Simulation summary

1. Br1 Cl1 H2 Na4 O2 (#6), under uniaxial strain of -3% in the [010] direction: DFT-LDA V/N 14.4 Å3/atom
2. Al5 C3 N1 (#186), biaxial ε$_∥$ = +3%, (10$\bar{1}$0) plane: PET-MAD-S 1.6 (machine-learned potential) V/N 11.8 Å3/atom; vs experiment: unstrained Al5 C3 N1 (P63mc): volume = 11.22 Å³/atom (diffraction)
3. titanium tin tantalum sulfide TiSnTaS$_6$ (#156): HSE06+D3(BJ) V/N 19.2 Å3/atom
4. lithium zirconium ruthenium antimonide LiZrRuSb (#216): PET-OMAD-S (machine-learned potential) V/N 16.2 Å3/atom